First-principles data

rVV10 run on C34H42N6NiS4 in #2, at 3 GPa (remark: doubtful: the cell isn't fully relaxed; without LO-TO splitting) finished: highest zone-center phonon = 3168 cm-1
r2SCAN+rVV10 run on HfPtS3Te in #156 finished: calculated band gap = 0.44 eV
GW (G0W0 from r2SCAN) run on MnTiF6 in #225 finished: calculated band gap = 4.64 eV
DFT (PBEsol) run on TiTaO4 in P21/c finished: volume = 11.0 Å³/atom
DFT (PBEsol) run on PtO2F in #20 finished: bulk modulus = 19 GPa
DFT (PBEsol) run on Ti2Si in I4/mcm finished: formation energy = -0.74 eV/atom
PBEsol+D3(BJ)-ATM run on 1T-NbTe2 in #164, -2.4% uniaxial strain along [11-20], other dimensions held finished: density of states within about 0.2 eV of the Fermi level = 0.628 states/eV per atom, mean Fermi velocity = 4.928 10⁵ m/s, energy relative to the unstrained cell = 6.021 meV/atom, uniaxial stress, positive in tension = -3.572 GPa
DFT (r2SCAN) run on TbMnSb2 in #129, +2.4% biaxial strain in the (001) plane, other dimensions held (remark: doubtful: the cells may be in different spin or electronic states, so their differences needn't come from the stated change) finished: energy relative to the unstrained cell = -24.68 meV/atom
vdW-DF3-opt1 run on Pd8Cu in I4/mmm finished: density of states within about 0.2 eV of the Fermi level = 1.640 states/eV per atom
HISS run on NiCo4Ge2 in #166, +1.5% biaxial strain in the (0001) plane finished: density of states within about 0.2 eV of the Fermi level = 0.292 states/eV per atom, spin polarisation near the Fermi level = -19.84 %, largest spin moment on one atom = 1.870 μB
LAK run on CdSnO3 in #167 finished: calculated smallest direct gap = 1.817 eV [experiment: CdSnO3 (Pnma): band gap 3.0 eV (powder)]
r2SCAN+D3(BJ) run on C8H6N2O2S4 in #2 finished: electron effective mass = 0.99 m_e
DFT (r2SCAN) run on GeC in R3m finished: formation energy = 0.31 eV/atom
DFT (PBEsol) run on CoNi12Li3 in #123 finished: elastic constant C13 = 139.0 GPa, elastic constant C33 = 214.1 GPa, elastic constant C44 = 118.1 GPa, largest spin moment on one atom = 1.725 μB, Poisson's ratio (Hill average) = 0.297, longitudinal speed of sound in a polycrystal = 5.880 km/s
MACE-MPA-0 (machine-learned potential) run on MnRuRhGe in #216, -1% biaxial strain in the (001) plane finished: volume = 13.8 Å³/atom
DFT (PBEsol) run on SbGa3P2As2 in #160 finished: volume = 23.4 Å³/atom
MACE-MPA-0 (machine-learned potential) run on Sc2NiIn8 in P4/mmm finished: bulk modulus = 62 GPa
rev-vdW-DF2 run on Bi4Sb2Se3 in #164 finished: volume = 30.2 Å³/atom
DFT (PBEsol) run on RbKNaSb in #186 finished: median energy of the optical transitions = 2.724 eV
optPBE-vdW run on Na2PtS2 in #71, -1.6% uniaxial strain along [010] finished: volume = 20.1 Å³/atom
r2SCAN+rVV10 run on RhCu4Al5 in #12 finished: density of states within about 0.2 eV of the Fermi level = 0.259 states/eV per atom
AM05 run on Y5Ti3N8 in #166, -0.8% uniaxial strain along [1-100] finished: density of states within about 0.4 eV of the Fermi level = 0.279 states/eV per atom
optB88-vdW run on Pb5SO8 in P21/c, +1% biaxial strain in the (001) plane finished: calculated smallest direct gap = 2.470 eV
hybrid DFT (HSE06) run on ordered Hg0.4Cd0.6S in #160 finished: calculated smallest direct gap = 1.247 eV
DFT (PBEsol) run on SnCdSeTe in #47, at 2 GPa finished: volume = 25.8 Å³/atom
DFT (LDA) run on SrAl2HfO6 in P-6m2 finished: density of states within about 0.2 eV of the Fermi level = 0.124 states/eV per atom
DFT (r2SCAN) run on SrMg3SiN4 in #8 finished: mean distance from the Si site to its 4 nearest neighbours = 1.820 Å
DFT (r2SCAN) run on Ti7Bi in I4/mmm, +1.5% biaxial strain in the (110) plane finished: lattice constant a = 4.092 Å, lattice constant c = 17.74 Å, density = 6.083 g/cm³, mean distance to the nearest neighbour = 2.862 Å, shortest distance from Bi to its first shell of neighbours = 2.861 Å, longest distance from Bi to its first shell of neighbours = 3.123 Å
MGGAC run on CaZn2O3 in #71, on the lattice of SrZn2O3 (remark: doubtful) finished: hole mass (harmonic mean over directions) = 1.179 m_e
DFT (PBEsol) run on Ba4AsI5 in Immm finished: volume = 44.7 Å³/atom
PET-OMat-S (machine-learned potential) run on Y2Mn3CoSn4 in P-4m2 finished: lowest optical phonon at the zone centre (negative if imaginary) = -37.36 cm⁻¹
DFT (r2SCAN) run on K2InBiCl6 in #146 finished: electron effective mass = 0.99 m_e